{"compound": "TaW6Mo", "space_group": "P2/m", "system": "biaxially strained by +2% in the (001) plane", "method": "WC", "density of states within about 0.2 eV of the Fermi level [states/eV per atom]": 0.426}
{"compound": "La4N2S3", "space_group": "Pnnm", "method": "MACE-MPA-0+D3(BJ) (machine-learned potential)", "remark": "doubtful: it relaxed to a cell whose proportions differ from the given one's by over 8%", "lowest optical phonon at the zone centre (negative if imaginary) [cm⁻¹]": 33.71}
{"compound": "Ag2NiGaF7 weberite", "method": "r2SCAN", "net magnetic moment [μB per atom]": 0.00}
{"compound": "CuAu-ordered GaAlN2", "space_group": "P-4m2", "method": "GW (G₀W₀@PBE)", "theoretical smallest direct gap [eV]": 4.297}
{"compound": "W2CrO9", "space_group": "Cmmm", "method": "SevenNet-0 (machine-learned potential)", "bulk modulus [GPa]": 119}
{"compound": "kotoite-type Mg3B2O6", "system": "biaxially strained by -1.5% in the (010) plane", "method": "PBEsol", "volume [Å³ per atom]": 9.1, "lab value": "unstrained Mg3B2O6 (Pnnm): volume = 9.29 Å³/atom (diffraction)"}
{"compound": "HfTi3O8", "space_group": "C2/m", "method": "GFN1-xTB (tight binding)", "theoretical band gap [eV]": 1.41}
{"compound": "Cd2HgS2Se", "space_group": "P3m1", "system": "biaxially strained by +0.8% in the (0001) plane", "method": "PBE+D3(BJ)", "theoretical smallest direct gap [eV]": 0.186}